DFT results

Ag3PTe4 [I-42m, no. 121] by HSEsol => calculated min. direct gap 0.492 eV
SiO2 [P6222], +2.4% biaxial strain in the (0001) plane, other dimensions held by Tersoff (force field) => strain energy E_s 11.66 meV per atom, ⟨σ_∥⟩ (tension positive) 5.259 GPa
WMoS2Se2 [P-6m2], at 6 GPa by optB88-vdW => average volume per atom 18.1 Å³ per atom
Ba3CdF8 [Pm] by HSE06@PBE => calculated min. direct gap 7.039 eV
Cd3MgS3Se [P3m1, no. 156] by PET-MAD-S 1.6 (machine-learned potential) => E_form -1.01 eV/atom
HfGeSiN4 [Cm], +2.4% biaxial strain in the (001) plane by PBE => strain energy E_s 14.14 meV per atom, ⟨σ_∥⟩ (tension positive) 7.980 GPa
Sn2SeTe [R-3m, no. 166], 6 GPa by r2SCAN => average volume per atom 26.8 Å³ per atom
TiSiO4 [Cmmm, no. 65] by r2SCAN => S-wave velocity of the polycrystalline material 6.148 km/s, Debye temperature derived from elastic moduli 973.8 K
titanium vanadium tungsten carbide (Ti3VWC5) [R3m, no. 160] by PET-OMAD-S (machine-learned potential) (remark: without LO-TO splitting) => highest optical phonon frequency at Γ 705 cm^-1
cadmium mercury beryllium telluride (CdHgBeTe3) [P3m1, no. 156], uniaxially strained by +1.5% along [1-100] by PBE => average volume per atom 31.8 Å³ per atom
CuAlCr4S8 [F-43m] by PBE => total magnetic moment per atom 0.85 μB per atom
rocksalt ZrN [Fm-3m, no. 225] by PET-MAD-S 1.6 (machine-learned potential) => Hill-averaged shear modulus G_H 132.2 GPa, Young's modulus (Voigt–Reuss–Hill average) 327.6 GPa, elastic stiffness c11 477.9 GPa, elastic stiffness c12 75.13 GPa, elastic stiffness c44 99.06 GPa, Hill-averaged Poisson ratio 0.239; vs lab value: shear modulus 153 GPa (rock salt, average shear modulus), Young's modulus 510 GPa (fcc), C11 471 GPa (295 K, neutron scattering), C12 88 GPa (295 K, neutron scattering), C44 138 GPa (rock salt), Poisson's ratio 0.25